Calculated properties

At the DFT (r2SCAN) level, tetragonal Pt$_8$Cd (space group #139) shows an average volume per atom of 16 Å3/atom.
According to DFT-PBEsol, orthorhombic Lu$_3$CP (space group #63) has an average volume per atom of 18 Å3/atom.
According to GW (G0W0@HSE06), In2CN2O2 (space group P63/mmc) has a computed energy gap of 3.8 eV.
At the rev-vdW-DF2 level, monoclinic MoOBr$_2$ (molybdenum oxydibromide) (space group #12) (at a pressure of 2 GPa) shows a DOS near E$_F$ (about ±0.2 eV) of 0.389 states/eV per atom.
According to MACE-MPA-0 (machine-learned potential), tetragonal BiScOS$_2$ (space group #129) has a K$_0$ of 71 GPa.
According to PBEsol+DMFT, rhombohedral Ta$_2$VFe$_3$ (space group #166) (+1.5% biaxial strain parallel to (0001)) has a computed energy gap of 0.0 eV.
At the DFT (r2SCAN) level, hexagonal EuCu (space group #194) shows a K$_0$ of 28 GPa.
At the WC level, hexagonal Mn$_3$Ga (space group #194) shows a DOS near E$_F$ (about ±0.2 eV) of 1.488 states/eV per atom, a degree of spin polarisation around E$_F$ of 63.82 % and a largest atomic spin magnetic moment of 1.085 Bohr magnetons. As measured, Mn3Ga (I4/mmm) has an ordered moment of 3 μB (powder, for Mn, neutron diffraction).
According to GAM, In2Si2O7 (space group Fd-3m) has a CBM effective mass of 0.27 m_e.
At the PET-OMat-S (machine-learned potential) level, cubic potassium zinc fluoride (-1.2% biaxial strain parallel to (110)) shows an energy difference ΔE with respect to the unstrained lattice of 1.543 meV atom⁻¹ and an average in-plane normal stress (+ tensile, − compressive) of -1.492 GPa.
At the r²SCAN+D3(BJ) level, orthorhombic SbGaS$_2$Se (space group #36) shows a hole eff. mass (directional harmonic avg.) of 0.775 m_e and a median of the energy distribution of optical transitions of 4.452 eV.
According to DFT-PBEsol, Na4Si3Ge (space group Pmm2) (+1% biaxial strain in the (010) plane) has a computed energy gap of 0.0 eV.
At the PET-OMAD-S (machine-learned potential) level, ZnGeSb2 (space group R3m) shows a formation energy per atom of 0.1 eV atom⁻¹.
According to MACE-MPA-0 (machine-learned potential), trigonal Rh$_3$NiGa$_2$ (space group #164) has a lowest optical phonon frequency at Γ (imaginary shown as negative) of 112.3 cm-1.
According to SevenNet-0 (machine-learned potential), cubic Sc$_2$GeTe$_4$ (space group #227) has an average volume per atom of 33 Å3/atom.
According to DFT (r2SCAN), tetragonal ordered BeGe$_{0.5}$Si$_{0.5}$As$_2$ (space group #82) has a hole eff. mass (directional harmonic avg.) of 0.219 m_e.
According to PET-OMat-S (machine-learned potential), cubic Cr$_2$Os (space group #227) has a lowest optical phonon frequency at Γ (imaginary shown as negative) of 123.3 cm-1.
At the r²SCAN+D4 level, triclinic C$_4$H$_6$N$_4$O$_3$S$_2$ (space group #2) (-1% biaxial strain parallel to (100)) shows a computed minimum vertical band gap of 3.667 eV.
According to PET-OMat-S (machine-learned potential), orthorhombic ordered PbGe$_{0.75}$Sn$_{0.25}$ (space group #35) (+2% biaxial strain parallel to (100)) (remark: doubtful: it relaxed to a cell whose proportions differ from the given one's by over 8%) has an average volume per atom of 35 Å3/atom.
At the r²SCAN+D3(BJ) level, monoclinic C$_{22}$H$_{18}$N$_4$O$_6$S$_2$ (space group #14) (uniaxially strained by +1.5% along [100], zero transverse strain) shows a hole eff. mass (directional harmonic avg.) of 4.017 m_e, an energy difference ΔE with respect to the unstrained lattice of 0.254 meV atom⁻¹ and an axial stress under uniaxial loading (tensile positive) of 0.537 GPa.
According to hybrid DFT (HSE06), monoclinic HgInPb (space group #12) (remark: doubtful: it includes the strain energy of another functional's geometry) has a formation energy per atom of 0.1 eV atom⁻¹.
At the SOGGA level, monoclinic Zr$_3$PdNi$_3$P$_4$ (space group #6) shows a DOS near E$_F$ (about ±0.4 eV) of 0.367 states/eV per atom.
According to DFT-PBEsol, Sr2ScRuO6 (space group P4/mmm) has a DOS near E$_F$ (about ±0.2 eV) of 0.650 states/eV per atom.
According to DFT-PBEsol, Ag2InSbSe4 (space group Cmme) has an average volume per atom of 22 Å3/atom.